crystal	space group	case	theory	remark	calculated energy band gap [eV]	experimental value
rhombohedral CdZrN$_{2}$	R$\bar{3}$m, rhombohedral	-	HSE06@PBE	-	2.72	-
Fe2CoMn	R-3m	-	PBE	doubtful	0.00	-
Ba2ZrSnO6	Fm-3m	+1% biaxial strain in the (001) plane	HSE06@PBE	-	5.34	unstrained BaZr0.5Sn0.5O3 (alloy, Pm-3m): band gap 4.2 eV (UV-vis diffuse reflectance at room temperature)
rhombohedral ScAlO$_{3}$ (scandium orthoaluminate)	R3c, rhombohedral	-	HSE06	-	6.66	-
GeSi3O8	C2/m	-	PBEsol	-	3.71	-
CrPtS4	P2/m	-	HSE06	-	0.00	-
K2TaNbO6	R3m	-	PBEsol	-	1.97	KTa0.5Nb0.5O3 (alloy): band gap 3.6 eV
cubic trisodium bismuthide	-	-	RPBE	-	0.00	Na3Bi (P63/mmc): band gap 0.3 eV (film, 2 layers, 5 K, scanning tunnelling spectroscopy)
WMoS$_{3}$Se	-	free-standing 2D crystal	GFN1-xTB (tight binding)	-	1.71	-
SnO (tin(II) oxide)	-	free-standing 2D crystal, uniaxial Δa/a$_{0}$ = +4% at fixed transverse dimensions, with a the shortest lattice vector	LDA	-	2.71	-
tetragonal BiF$_{5}$ (bismuth(V) fluoride)	I4/m, tetragonal	-	HSE06@PBE	-	3.94	-
cubic ordered In$_{0.75}$Ga$_{0.25}$Sb	P$\bar{4}$3m, cubic	-	LDA (VWN)	-	0.00	-
trigonal Ga$_{2}$InSbAs$_{2}$	P3m1, trigonal	-	r2SCAN	-	0.00	-
monoclinic Ca$_{5}$CdO$_{6}$	Cm, monoclinic	uniaxial strain ∥ [100]: +1.5%, transverse dimensions constant	PBE	-	2.42	-
C	Fd-3m	-	r²SCAN0	-	6.13	band gap 5.4 eV (diamond, 0 K)
orthorhombic Hf$_{2}$ZrSiO$_{8}$	Cmmm, orthorhombic	-	r2SCAN	-	3.17	-
rhombohedral NbZrCN	R3m, rhombohedral	lattice fixed to that of HfZrCN	TPSS	-	0.00	-
ottemannite ditin trisulfide	-	+2.25% shear, axes [010] and [001]	LDA	-	0.40	unstrained Sn2S3 (Pnma): band gap 1.14 eV (powder, optical measurement)
monoclinic Rb$_{2}$Ge$_{2}$Br$_{3}$I$_{3}$	Cm, monoclinic	-	HSE06@PBE	-	0.79	-
CuAlCr2Se6	R3	-	PBEsol	-	0.00	-
orthorhombic HfGeO$_{4}$ (hafnium germanate)	Cmmm, orthorhombic	-	GW (G0W0 from LDA)	-	3.34	-
trigonal ordered AlSe$_{0.5}$S$_{0.5}$	P$\bar{3}$m1, trigonal	lattice fixed to that of Ga$_{2}$SeS	HSE06+D3(BJ)-ATM	-	1.73	-
ordered In$_{0.5}$Ga$_{0.5}$Se	-	free-standing 2D crystal, uniaxial ε = +3.2% along the shortest lattice translation	HSE06@PBE	-	2.23	-
Cd4Te3Se	P-43m	+1% biaxial strain in the (111) plane, other dimensions held	HSE06	-	0.96	-
AsNbS$_{4}$	-	free-standing 2D crystal	HSE06	-	0.00	-
tetragonal Li$_{2}$BaSrCl$_{6}$	P4/mmm, tetragonal	-	PBE+D3	-	4.49	-
Th2S3-type Ti2O3	Pnma	-	TPSS	doubtful: the gap is so narrow that the bands may be crossed or inverted	0.14	Ti2O3 (corundum): band gap 0.1 eV (approximate, low-temperature semiconducting phase)
trigonal TaSiC$_{2}$	P3m1, trigonal	biaxial ε$_{∥}$ = -1.5%, (0001) plane	revPBE	-	0.00	-
rhombohedral LiInO$_{2}$ (lithium indate)	R$\bar{3}$m, rhombohedral	-	HSE06	-	3.94	LiInO2 (I41/amd): optical gap 4.0 eV (from a Tauc plot, at an unstated temperature, by diffuse reflectance, on a powder)
Li2TiWO6	R3	-1.2% uniaxial strain along [0001]	PBEsol	-	2.87	-
cubic Li3Bi	Fm-3m	-2.25% uniaxial strain along [111], other dimensions held	GW (G0W0 from PBE)	-	0.90	unstrained Li3Bi (Fm-3m): band gap 0.7 eV (thermal gap)
SiC	P3m1	-	revPBE	-	1.76	SiC (4H, P63mc): band gap 3.3 eV (indirect)